crystal, space group, case, functional, theoretical band gap [eV], measured
Al2S3, C2/m, -1% biaxial strain in the (001) plane, LDA, 2.05, unstrained Al2S3 (P61): band gap = 4.1 eV
Sr2Au2CoO2S2, "I4/mmm, #139", -, optB88-vdW, 0.00, -
CsRbAu2O4, "Amm2, #38", under 2 GPa pressure, WC, 1.55, -
TiSn2S3Se3, "P3m1, #156", cell parameters taken from ZrSn2S3Se3, HSE06+D3(BJ), 1.06, -
Cs2BrClF2, "I4mm, #107", -, LDA, 2.71, -
Ru2PdSi2, P4/mbm, -, HSE06, 0.00, -
Mg5ZnTe6, "P-31m, #162", [0001] axis strained uniaxially by +1%, r²SCAN+rVV10, 0.32, -
Cs2TiBr6, "Fm-3m, #225", -, MS-PBEl, 2.06, "optical gap = 1.9 eV (powder, diffuse reflectance)"
Hf2NiAl, "Pmm2, #25", -, LDA, 0.00, -
Ge, "Cmcm, #63", -, HSE06, 0.72, -
Cr2Ir, Cmcm, +2.25% shear strain between [100] and [010], HISS, 0.00, -
InAlP2, "P-4m2, #115", "biaxial ε∥ = -1.5%, (100) plane", HSE06, 1.96, "Al0.5In0.5P (alloy, F-43m): smallest direct gap = 2.61 eV (film, 6e+17 carriers per cm³, p-type cladding layer in laser structure, photoreflectance)"
InSnSb, P3m1, +1.5% uniaxial strain along [0001], HSE06, 0.00, -
CdSiBi2, "I-42d, #122", "+2% [100] uniaxial strain, lateral dimensions fixed", sX-LDA, 0.00, -
double perovskite Sr2AlNbO6, -, "biaxial ε∥ = +2%, (001) plane", HSE06, 4.47, -
Sr4ZnO5, I4/mmm, -, MGGAC, 2.97, -